{"compound": "InGaAsSb", "space_group": "Pmm2", "method": "MACE-MPA-0 (machine-learned potential)", "lowest optical phonon at the zone centre (negative if imaginary) [cm⁻¹]": 54.96}
{"compound": "CoAgSn2", "space_group": "P-3m1", "method": "GGA-PBEsol", "volume [Å³/atom]": 19.1}
{"compound": "tetragonal CsO2", "method": "GGA-PBEsol", "remark": "without LO-TO splitting", "highest zone-center phonon [cm-1]": 1189, "expt.": "highest zone-centre phonon 1137 cm⁻¹ (300 K, Raman)"}
{"compound": "W7Mo", "space_group": "P-4m2, No. 115", "system": "-1% axial strain in the [110] direction", "method": "PET-MAD-S 1.6 (machine-learned potential)", "energy relative to the unstrained cell [meV/atom]": 1.511, "uniaxial stress, positive in tension [GPa]": -2.980}
{"compound": "HfZrSe4", "space_group": "R-3m", "method": "GGA-PBEsol", "density of states within about 0.2 eV of the Fermi level [states/eV per atom]": 0.346}
{"compound": "HfPt", "space_group": "Pm-3m, No. 221", "system": "in the HfRu lattice", "method": "GGA-PBEsol", "elastic constant C44 [GPa]": 73.39, "Poisson's ratio (Hill average)": 0.436}
{"compound": "EuZnS2", "space_group": "Pnma", "method": "PBE+U", "magnetic moment [μB/atom]": 1.75}
{"compound": "Cs3Bi", "space_group": "Fm-3m, No. 225", "method": "GGA-PBEsol", "volume [Å³/atom]": 48.5}
{"compound": "B1 RbF", "system": "(110) biaxial strain, ε = -2%", "method": "GGA-PBE", "remark": "without LO-TO splitting", "highest zone-center phonon [cm-1]": 158, "expt.": "unstrained RbF (Fm-3m): highest zone-centre phonon 156 cm⁻¹ (far-infrared reflection)"}
{"compound": "ScAl3N4", "space_group": "P-43m", "method": "GW (G0W0@PBE)", "calculated band gap [eV]": 4.37}
{"compound": "GaTaCGe", "space_group": "P3m1, No. 156", "system": "+2% biaxial strain parallel to (0001), zero out-of-plane strain", "method": "GGA-PBE", "density of states within about 0.2 eV of the Fermi level [states/eV per atom]": 0.445, "energy relative to the unstrained cell [meV/atom]": 9.240, "mean in-plane stress, positive in tension [GPa]": 4.328}
{"compound": "zinc-blende HfN", "method": "GGA-PBEsol", "density of states within about 0.2 eV of the Fermi level [states/eV per atom]": 0.320, "mean Fermi velocity [10⁵ m/s]": 7.443}
{"compound": "hexagonal close-packed Zr", "system": "+2% axial strain in the [11-20] direction", "method": "GGA-PBE", "lattice constant a [Å]": 3.232, "lattice constant c [Å]": 5.142, "density [g/cm³]": 6.427, "mean distance to the nearest neighbour [Å]": 3.179, "shortest distance from Zr to its first shell of neighbours [Å]": 3.179, "longest distance from Zr to its first shell of neighbours [Å]": 3.298, "expt.": "unstrained Zr (P63/mmc): a = 3.231, c = 5.148 Å, density 6.506 g/cm³ (at STP)"}
{"compound": "W4SeTe7", "space_group": "Pm, No. 6", "method": "PBE+D3(BJ)", "shortest distance from Se to its first shell of neighbours [Å]": 2.635, "longest distance from Se to its first shell of neighbours [Å]": 2.691}
{"compound": "AgLi3H8N4", "space_group": "I-4", "method": "vdW-DF-C09", "electron effective mass [m_e]": 0.51}
{"compound": "MnBi2S4", "system": "nanosheet", "method": "WC", "electron affinity [eV]": 4.69}